With PBEsol, we obtain for a (10-10) slab of NiAs-type CrTe (3.5-Å-thick slab) an E_vac − E_F of 4.58 eV. Calculations on the (111) surface of bcc Fe in Im-3m (9.8 Å film) with PW91 yield an E_vac − E_F of 3.43 eV. As measured, it has a work function of 4.81 eV ((111) face). With PBEsol, we obtain for a (100) slab of PtPdSi2 in Pmn21 (10.6-Å-thick slab) an E_vac − E_F of 4.90 eV. With PBE, we obtain for a (10-10) slab of TiS in P63/mmc (13.8-Å-thick slab) an E_vac − E_F of 3.98 eV. Calculations on a (001) slab of TiNiSi2 in Pmmn (9.7-Å-thick slab) with r2SCAN yield an E_vac − E_F of 3.56 eV. With PBE, we obtain for a (11-20) slab of W2CO in P3m1 (8.8-Å-thick slab) an E_vac − E_F of 4.65 eV. With PBE, we obtain for a (110) slab of WP2 in C2/m (5.8-Å-thick slab) an E_vac − E_F of 4.87 eV. With PBEsol, we obtain for the (10-10) surface of CoNi in R-3m (4.2 Å film) an E_vac − E_F of 4.79 eV.